Within optB88-vdW, the (100) surface of Sc2AgGa2 [P4/mbm] (10.1 Å film) is found to have a density of states within about 0.2 eV of the Fermi level of 0.967 states/eV per atom. Within DFT-PBEsol, the V_Ti[0] defect (site 2 of 2) in trigonal TiMoSiC3 [P3m1, #156] (relative to the pure elements, supercell of 48 atoms) is found to have a defect formation energy of 5.5 eV. Within DFT (LDA), Li substituting for Al in Ti2AlN [P63/mmc] (1 in 8) (remark: doubtful: it includes the strain energy of another functional's geometry) is found to have a substitution energy of 1.7 eV. Within DFT-PBEsol, cubic SnF3(001) [Fm-3m, #225] (8.7 Å slab) is found to have an electron affinity of 4.4 eV. Experiment gives AlPS4 (P222) a volume of 23.99 Å³/atom (diffraction). Within PET-OMat-S+D3(BJ) (machine-learned potential), AlPS4 [C2/m] is found to have a volume of 20 Å³/atom. The B_i[0] defect in rhombohedral Zr3N2 [R-3c, #167] (30-atom supercell, N-rich conditions) was studied in DFT-PBEsol, where its defect formation energy equals -0.5 eV. Within r2SCAN+D3(BJ)-ATM, the Cl_S defect in orthorhombic ordered MgS0.25Te0.75 [Pmm2, #25] (1/4 substitution) is found to have a computed widest gap near the Fermi level of 2.257 eV and a computed gap between filled and empty levels of 0.000 eV. Within vdW-DF2, the V_N[0] defect in monoclinic ZrTiN [C2/m, #12] (simulation box of 36 atoms) is found to have a density of states within about 0.4 eV of the Fermi level of 0.803 states/eV per atom.